First-principles data

When CaH2 (orthorhombic, Pnma) at ambient pressure is measured, the density is 1.9 g/cm³ (calculated from unit cell).
Q: What does DFT (PBEsol) give for calcium hydride in #225 (at 3 GPa)?
A: The lattice parameter along the a axis is 5.265 Å, the crystal density is 1.916 g/cm^3, the average nearest-neighbour interatomic distance is 2.280 Å, the shortest H–X distance (X in the first shell) is 2.280 Å, the distance from H to its farthest first-shell neighbor is 2.280 Å and the (V − V<sub>0</sub>)/V<sub>0</sub> is -5.636 %.

Task: estimate the r2SCAN meta-GGA result for TiScLa<sub>2</sub>O<sub>6</sub> in #123 (at 4.5 GPa) (remark: doubtful).
Answer: highest spin moment of any atom 0.517 μ_B

Q: What does TPSS give for PtVSSe<sub>3</sub> in #156?
A: The average DOS within approximately ±0.2 eV of the Fermi level is 0.481 states/eV per atom, the spin polarisation of the electronic states near the Fermi level is 75.20 % and the highest spin moment of any atom is 1.424 μ_B.

Task: estimate the PET-OMat-S (machine-learned potential) result for an isolated sheet of CaH<sub>2</sub>O<sub>2</sub> (remark: without LO-TO splitting).
Answer: top zone-centre optical mode 3805 cm⁻¹

Task: estimate the rev-vdW-DF2 result for Mo<sub>4</sub>SSe<sub>7</sub> in #156.
Answer: hole eff. mass (directional harmonic avg.) 1.207 m0

Q: What does revPBE give for hcp nickel in #194 (+3% biaxial strain in the (0001) plane)?
A: The frequency of the lowest Γ-point optical mode (negative values denote imaginary frequencies) is 153.9 cm⁻¹.

Measurements on unstrained CaF2 (fluorite, Fm-3m) find a band gap of 12.0 eV.
Q: What does HSE06@PBE give for calcium fluoride in #225 (-2% biaxial strain in the (001) plane)?
A: The calculated band gap E<sub>g</sub> is 9.56 eV.

Experimentally, MgCu2SiS4 (Pmn21) has a band gap of 3.2 eV (powder, UV/Vis/NIR diffuse reflectance).
Task: estimate the DFT (PBE) result for MgCu<sub>2</sub>SiS<sub>4</sub> in #164.
Answer: calculated band gap E<sub>g</sub> 0.00 eV

Q: What does r2SCAN meta-GGA give for Zr<sub>2</sub>TiO<sub>6</sub> in #164?
A: The crystal density is 5.774 g/cm^3, the average nearest-neighbour interatomic distance is 2.117 Å, the lattice parameter along the a axis is 3.558 Å, the c-axis length is 8.560 Å and the Ti-site bond length averaged over the 8 nearest neighbours is 2.112 Å.

Task: estimate the DFT (PBE) result for MnCuSb in #119.
Answer: ΔH<sub>f</sub> 0.09 eV per atom

Task: estimate the DFT (PBE) result for Rh<sub>4</sub>NiCoS<sub>8</sub> in #216.
Answer: crystal density 5.715 g/cm^3, average nearest-neighbour interatomic distance 2.233 Å, lattice parameter along the a axis 9.702 Å and Co-site bond length averaged over the 4 nearest neighbours 2.155 Å

Task: estimate the MACE-MPA-0+D3(BJ) (machine-learned potential) result for Ga<sub>3</sub>InTe<sub>4</sub> in #156 (+1% biaxial strain in the (0001) plane).
Answer: strain energy E<sub>s</sub> 1.558 meV per atom and average of the two in-plane principal stresses (tension taken as positive) 0.800 GPa

Q: What does DFT (PBEsol) give for Cs2SnGeI6 in P4/m?
A: The ΔH<sub>f</sub> is -1.07 eV per atom.

Q: What does bond-order (force field) give for Cd<sub>2</sub>SeTe in #160 (+2.4% biaxial strain in the (0001) plane, other dimensions held) (remark: without LO-TO splitting)?
A: The top zone-centre optical mode is 203 cm⁻¹.

As measured, MgCr2O4 (Fd-3m) has a volume of 10.33 Å³/atom (diffraction).
Q: What does SevenNet-0 (machine-learned potential) give for magnesium chromite in #227 (remark: not the ground state)?
A: The cell volume per atom is 10.9 Å³ per atom.

Q: What does DFT (PBEsol) give for WTi<sub>2</sub>Ge<sub>6</sub> in #21 (+3% biaxial strain in the (001) plane)?
A: The average DOS within approximately ±0.2 eV of the Fermi level is 0.329 states/eV per atom, the strain energy E<sub>s</sub> is 25.05 meV per atom and the average of the two in-plane principal stresses (tension taken as positive) is 8.279 GPa.